First-principles data

[DFT-PBEsol] Ba4AgZn (space group P4/mmm, #123): lowest optical phonon at the zone centre (negative if imaginary) = 24.34 cm⁻¹, resistivity from phonons at 300 K (in the basal plane) = 57.11 μΩ cm, resistivity from phonons at 300 K (along c) = 91.62 μΩ cm, electron-phonon coupling constant λ = 0.536, electrons' mean free path at 300 K = 3.296 nm
[DFT-r2SCAN] GaAl2B2As5 (space group R3m, #160), with the lattice vectors of InAl2B2As5: lowest optical phonon at the zone centre (negative if imaginary) = 56.29 cm⁻¹
[DFT-r2SCAN] ZrV2Ga4 (space group I4/mmm, #139): density of states within about 0.2 eV of the Fermi level = 0.334 states/eV per atom
[PBEsol+D3] BiSeCl (space group P3m1) (remark: doubtful: it relaxed to a cell whose proportions differ from the given one's by over 8%): lowest optical phonon at the zone centre (negative if imaginary) = 112.1 cm⁻¹
[DFT-HSE06] NaHf2N3 (space group P-3m1, #164), +1% (0001) biaxial strain: calculated smallest direct gap = 3.652 eV, energy relative to the unstrained cell = 3.871 meV/atom, mean in-plane stress, positive in tension = 4.833 GPa
[DFT-PBEsol] CdZnSi2SbP3 (space group P1, #1): bulk modulus = 76 GPa
[vdW-DF2] wurtzite ZnS (space group P63mc, #186), +2% (10-10) biaxial strain: volume = 22.2 Å³/atom; vs expt.: unstrained ZnS (P63mc): volume 19.81 Å³/atom (diffraction)
[SevenNet-0 (machine-learned potential)] IrAsTe (space group Pmn21, #31), -2% (100) biaxial strain (remark: without LO-TO splitting): highest zone-center phonon frequency = 215 cm-1
[DFT-HSE06] CuGeTe (space group Pmn21, #31): density of states within about 0.2 eV of the Fermi level = 0.360 states/eV per atom
[DFT-PBEsol] CaNiCuSi (space group P-6m2, #187): formation energy = -0.45 eV/atom
[MS-PBEl] AuBPAs (space group Pmm2): density of states within about 0.2 eV of the Fermi level = 0.192 states/eV per atom, mean Fermi velocity = 7.497 10⁵ m/s
[DFT-HSE06] rock-salt CdS (space group Fm-3m), +4.5% uniaxial strain along [001]: lowest optical phonon at the zone centre (negative if imaginary) = -64.03 cm⁻¹
[DFT-r2SCAN] YVO4 (space group Cmcm, #63): volume = 14.9 Å³/atom; vs expt.: YVO4 (I41/amd): volume 13.28 Å³/atom (diffraction)
[LDA (VWN)] AlB2P3 (space group P3m1, #156), at 4 GPa: calculated band gap = 0.00 eV
[TASK] Ga4PAs2Sb (space group I-4, #82): hole mass (harmonic mean over directions) = 0.152 m_e
[DFT-r2SCAN] ScPt2Zn3 (space group P6/mmm, #191): resistivity times mean free path, ρλ (along c) = 6.594 10⁻¹⁶ Ω m²
[DFT-r2SCAN] ZrSe (space group Pnma, #62), with the lattice vectors of TiSe: mean distance to the nearest neighbour = 2.587 Å, mean distance from the Zr site to its 8 nearest neighbours = 2.737 Å
[DFT-PBEsol] EuNiZnAl2 (space group I4mm, #107): density of states within about 0.2 eV of the Fermi level = 1.339 states/eV per atom, spin polarisation near the Fermi level = 52.62 %, shear modulus (Hill average) = 35.23 GPa, Young's modulus (Hill average) = 92.39 GPa, elastic constant C11 = 114.7 GPa, elastic constant C12 = 59.73 GPa
[DFT (LDA)] YCrF6 (space group Fm-3m): largest spin moment on one atom = 2.764 μB
[DFT-PBEsol] Cs2ZnF5 (space group P4/mmm, #123), +2% (001) biaxial strain: volume = 21.5 Å³/atom
[DFT (LDA)] AuAgIn2 (space group Pm, #6): volume = 19.8 Å³/atom
[PET-MAD-S 1.6+D3(BJ) (machine-learned potential)] LiYLuF7 (space group Amm2, #38): formation energy = -4.03 eV/atom
[DFT (LDA)] Cu2TeBr6 (space group R-3, #148): formation energy = -0.59 eV/atom
[MACE-MPA-0 (machine-learned potential)] Sn3Se2Te (space group P21/m): lowest optical phonon at the zone centre (negative if imaginary) = 21.90 cm⁻¹
[DFT-PBEsol] SrScAu2Ga2 (space group P-3m1, #164) (remark: without LO-TO splitting): highest zone-center phonon frequency = 220 cm-1
[DFT-PBEsol] BaLaAu2As2 (space group P-3m1, #164): calculated band gap = 0.00 eV
[AM05] CaZnVO4 (space group Imma, #74): density of states within about 0.4 eV of the Fermi level = 0.305 states/eV per atom, spin polarisation near the Fermi level = 82.97 %, largest spin moment on one atom = 0.903 μB
[DFT-PBEsol] half-Heusler TaIrSn: Poisson's ratio (Hill average) = 0.323, longitudinal speed of sound in a polycrystal = 4.688 km/s, transverse speed of sound in a polycrystal = 2.399 km/s, elastic Debye temperature = 297.3 K, hole mass (harmonic mean over directions) = 0.690 m_e
[optB88-vdW] SnAsS3 (space group R-3, #148): formation energy = -0.26 eV/atom
[DFT-r2SCAN] Sr2YScAg2Se6 (space group Cm): volume = 25.4 Å³/atom
[DFT-r2SCAN] BaSr2CaS4 (space group P2/m, #10): volume = 27.9 Å³/atom
[HSE12s] ZnNi2Cu3 (space group P6/mmm, #191): elastic constant C44 = 45.32 GPa, Poisson's ratio (Hill average) = 0.311, longitudinal speed of sound in a polycrystal = 4.863 km/s, transverse speed of sound in a polycrystal = 2.545 km/s, elastic Debye temperature = 360.8 K